Within HSE06, wurtz-stannite Cu2MgSiS4 (on the r2SCAN structure) is found to have a computed band gap Eg of 3.1 eV. In experiments on Cu2MgSiS4 (Pmn21), the band gap is 3.2 eV (powder, UV/Vis/NIR diffuse reflectance).
Within rVV10, defect chalcopyrite mercury thiogallate is found to have a computed band gap Eg of 1.4 eV. In experiments on it, the band gap is 2.84 eV (defect chalcopyrite, 298 K).
Within revPBE+D3, CsCl-type CsI (space group Pm-3m) (remark: without LO-TO splitting) is found to have a top zone-centre optical mode of 54 cm⁻¹. When CsI (Pm-3m) is measured, the highest zone-centre phonon is 63.71 cm⁻¹ (measured phonon dispersion).
phenakite-type FLiBe was studied in vdW-DF3-opt2, where its computed smallest direct band-gap energy Eg,dir equals 7.52 eV.
Within revPBE+D3, FeGe(OH)6 (space group P1) (remark: D3 may have made this false) is found to have a rigidity modulus μ of the isotropic aggregate of 50.6 GPa, an isotropic modulus of elasticity E of 126 GPa and an isotropic Poisson's ratio of 0.247.
Within r²SCAN+D3, joegoldsteinite (manganese thiochromite) (remark: D3 may have made this false) is found to have an E_f of -1.2 eV per atom.
LiYbW2O8 (space group P2/c) was studied in HSE06, corrected for spin-orbit coupling, where its E_f equals -2.5 eV per atom.
Within BEEF-vdW, yttrium hexaboride (space group Pm-3m) is found to have a volume of 10 Å3/atom.
Within HSE06, β-gallium oxide is found to have a computed smallest direct band-gap energy Eg,dir of 4.12 eV. In the lab, it shows a smallest direct gap of 4.9 eV (β, ARPES).
chalcopyrite AgGaS2 (space group I-42d) was studied in LDA, where its lattice constant a equals 5.576 Å and its lattice constant c equals 10.428 Å. Measurements on it find a = 5.754, c = 10.3 Å (chalcopyrite).
NaOsO3 (space group Pnma) was studied in HSE06+D3, where its E_f equals -1.3 eV per atom.
potassium lead chloride (space group P21/c) was studied in rVV10, where its E_f equals -1.6 eV per atom.
alpha-alumina (on the r2SCAN structure) was studied in QSGW, where its computed smallest direct band-gap energy Eg,dir equals 11.02 eV. Experiment gives Al2O3 (R-3c) a band gap of 8.75 eV (α, corundum).
Within PBE0, A15 vanadium-gallium (space group Pm-3n) is found to have a volume of 15 Å3/atom.
Within PBE0, hauerite (manganese disulfide) (space group Pa-3) is found to have a computed smallest direct band-gap energy Eg,dir of 3.24 eV.
Eu2ZnGe2OS6 (space group P-421m) was studied in BEEF-vdW, where its lattice constant a equals 9.515 Å and its lattice constant c equals 6.244 Å. Experiment gives it a = 9.397, c = 6.159 Å (powder XRD).
lithium hydroxide (space group P4/nmm) was studied in r²SCAN+rVV10, where its lattice constant a equals 3.497 Å and its lattice constant c equals 4.170 Å. Measurements on it find a = 3.55, c = 4.35 Å (tetragonal).
Within PBE, rhombohedral silver tantalate (space group R3c) is found to have a lattice constant a of 5.568 Å and a lattice constant c of 13.930 Å. When AgTaO3 (R3c) is measured, a = 5.528, c = 13.716 Å (diffraction).
Within r²SCANh, cadmium tetraphosphide (space group P21/c) is found to have a volume of 21 Å3/atom. When CdP4 (P21/c) is measured, the volume is 20.67 Å³/atom (diffraction).
Within HSE06+D3, half-Heusler YNiSb is found to have a computed band gap Eg of 0.5 eV.
RbAuI3 (space group C2/m) was studied in LDA, where its volume equals 36 Å3/atom. In the lab, RbAuI3 (C2/m) shows a volume of 40.85 Å³/atom (295 K, diffraction).
cuprostibite (dicopper antimonide) was studied in BLYP, where its lattice constant a equals 4.178 Å and its lattice constant c equals 6.200 Å. When it is measured, a = 4.001, c = 6.103 Å (295 K, powder XRD).
Within HSE06, Cs2Sb (space group Pnma) is found to have a computed smallest direct band-gap energy Eg,dir of 0.73 eV.
Within LDA, EuMg2Sb2 (space group P-3m1) is found to have a spin magnetic moment of Eu of 6.81 Bohr magnetons.